Within PBE+D3(BJ), W3MoTe8 (Pm) (strained +1.12% in shear between [001] and [100]) is found to have a near-Fermi-level density of states (DOS, window half-width ≈ 0.4 eV) of 0.314 states/eV per atom, a strain energy per atom of 0.066 meV per atom and a shear stress σ_s of 0.057 GPa.
Ta2O5 (Pmmn) (ε_[010] = +1.5%, uniaxial) was studied in HSE06@PBE (remark: doubtful: the cell may not be fully relaxed), where its computed lowest direct bandgap equals 4.547 eV. Experimentally, unstrained Ta2O5 (Amm2) has a band gap of 4.0 eV (powder, diffuse reflectance).
Within PBEsol, TaIrCo2 (P4/mmm) is found to have an elastic Debye temperature θ_D of 455.3 K.
In3Al2P5 (R3m) (under biaxial strain of -1.2% in the (0001) plane) was studied in LDA, where its effective mass of electrons equals 0.11 m_e.